First-principles data

Task: estimate the AM05 result for Heusler Co2TiAl.
Answer: unit-cell parameter a 5.757 Å
In experiments on it, a = 5.847 Å.

Task: estimate the AM05 result for α-cobalt (space group #194).
Answer: Co spin magnetic moment m_s 1.64 μB
In experiments on it, the ordered moment is 1.72 μB (for Co, 0 K, neutron diffraction).

Task: estimate the r²SCAN+rVV10 with independent particles and HSE06's gap, where absorption reaches 1 per μm result for NaInTe2 (space group I4/mcm) (on the r2SCAN+rVV10 structure) (remark: by direct transitions alone, 1.00 eV above the indirect gap).
Answer: calculated optical gap E_opt 2.35 eV

Q: What does r²SCAN+rVV10 give for MnSn2 (manganese distannide) (space group #140)?
A: The mean atomic volume is 20.6 Å³/atom.
Experiment gives it a volume of 19.94 Å³/atom (157 K, diffraction).

Task: estimate the PBEsol result for RbCoF3 (space group Pm-3m) (remark: the highest of several).
Answer: LO phonon frequency at Γ 446 1/cm

Task: estimate the HSEsol result for CoP2 (space group P21/c).
Answer: unit-cell parameter a 5.458 Å, cell length b 5.467 Å, unit-cell parameter c 5.519 Å and crystallographic angle β 115.60 °
In experiments on it, a = 5.55, b = 5.54, c = 5.61 Å (powder, on the paper's own axes).

Q: What does DD-r²SCANH with spin-orbit coupling give for K3Nb2AsSe11 (space group #9) (at the r2SCAN+rVV10 geometry)?
A: The calculated energy gap is 2.15 eV.

Task: estimate the r²SCAN+rVV10 result for CsCl-type PdAl.
Answer: E_coh 4.98 eV per atom